DFT results

We ran DFT-r2SCAN on SrCuTeO6 [P-31m] and found that its V/N is 14.1 Å^3/atom.
Measurements on C4H10N2O4 (Pccn) find a volume of 8.60 Å³/atom (293 K, diffraction). We ran rVV10 on C₄H₁₀N₂O₄ [Pccn] and found that its V/N is 8.5 Å^3/atom.
When YAgCuPb [F4̄3m] is calculated with DFT-PBEsol, the V/N is 20.1 Å^3/atom.
We ran PET-MAD-S 1.6 (machine-learned potential) on Cu5Sn [R32] and found that its V/N is 13.2 Å^3/atom.
We ran PET-MAD-S 1.6 (machine-learned potential) on Cs₂GeCl₂At₂ [I4/mmm] and found that its V/N is 41.0 Å^3/atom.
Experiment gives unstrained YVO4 (I41/amd) a volume of 13.28 Å³/atom (diffraction). When scheelite-type yttrium orthovanadate ((100) plane strained biaxially by -2.4%) is calculated with DFT-HSE06, the V/N is 11.5 Å^3/atom.
In the lab, GeO2 (P42/mnm) shows a volume of 9.20 Å³/atom (diffraction). When cristobalite-type germanium dioxide [P4₁2₁2] is calculated with BEEF-vdW, the V/N is 15.5 Å^3/atom.
We ran PET-OMat-S (machine-learned potential) on TiFe₃In₂ [P4/mmm] and found that its V/N is 15.1 Å^3/atom.
We ran DFT-PBEsol on ordered Hg₀.₅Zn₀.₅Se₀.₅Te₀.₅ [P3m1] and found that its V/N is 28.5 Å^3/atom.
When GaAlBAs₃ [Cm] is calculated with SCAN, the V/N is 19.5 Å^3/atom.
We ran DFT-r2SCAN on Zn5S2SeTe2 [C2/m] and found that its V/N is 20.1 Å^3/atom.
We ran DFT-HSE06 on In3AlNAs3 [P3m1] (+2.4% biaxial strain in the (0001) plane) and found that its V/N is 24.4 Å^3/atom.